Computed values

With BEEF-vdW, we obtain for B-Ta2O5 a harmonic average of the effective mass of holes over crystal directions of 4.113 m_e.
With TPSSh, we obtain for ordered Cd0.5Zn0.5Te (space group Pm) a computed VBM–CBM gap of 1.65 eV.
Calculations on the beryllium copper scandium telluride Be2CuScTe4 (space group Ama2) with MVS yield a harmonic average of the effective mass of holes over crystal directions of 1.110 m_e.
Calculations on Zn6NAsBi2 (space group Fm-3m) with vdW-DF2 yield a formation energy from the elements of 0.27 eV atom⁻¹.
With WC, we obtain for LaMn2GeSi (space group I4mm) a magnetization M of 0.70 Bohr magnetons per atom.
With SevenNet-0 (machine-learned potential), we obtain for CuAgSi4As6 (space group Cm) a compression modulus of 61 GPa.
Calculations on the barium lanthanum oxide Ba2La2O5 (space group P21/c) with SCAN yield a V/N of 18.0 Å³/atom.
Calculations on Hf2TaNbS8 (space group P3m1) with rVV10 yield an average DOS within approximately ±0.4 eV of the Fermi level of 0.369 states/eV per atom, a Voigt–Reuss–Hill shear modulus of 27.69 GPa, an aggregate Young's modulus Y (VRH) of 68.38 GPa, an elastic stiffness constant C11 of 141.1 GPa, an elastic stiffness constant C12 of 31.12 GPa and an elastic stiffness constant C13 of 12.26 GPa.
Calculations on the lead tin zinc sulfide PbSn2ZnS4 (space group P2/m) with HSE06 (remark: doubtful: it includes the strain energy of another functional's geometry) yield a formation energy from the elements of -0.37 eV atom⁻¹.
Calculations on ScAl5As5Se (space group P1) with LDA yield a computed VBM–CBM gap of 0.00 eV.
Calculations on CrAl4 (space group I4/m) with HSE06 yield a formation energy from the elements of 0.10 eV atom⁻¹. In experiments on CrAl4 (ε), the formation enthalpy is -85.9 kJ/mol, or -0.178 eV/atom.
With Stillinger-Weber (force field), we obtain for ordered Cd0.6Hg0.4S (space group Imm2) a V/N of 25.0 Å³/atom.
With r²SCAN, we obtain for intermetallic ScTiIr2 (space group P4/mmm) an average DOS within approximately ±0.2 eV of the Fermi level of 0.547 states/eV per atom and an average band velocity magnitude at E_F of 4.184 10⁵ m/s.
With PBEsol, we obtain for CaGeTe2 (space group Fd-3m) a formation energy from the elements of -0.80 eV atom⁻¹.
Calculations on BaMnSb2 (space group P4/nmm) with B3PW91 yield a largest single-site spin moment (m_max) of 4.283 μ_B. Experiment gives BaMnSb2 (I4/mmm) an ordered moment of 3.95 μB (for Mn, at 4 K, by neutron diffraction, on a single crystal).
With r²SCAN, we obtain for the lithium chromium selenide LiCrSe2 (space group R-3m) a magnetization M of 0.75 Bohr magnetons per atom.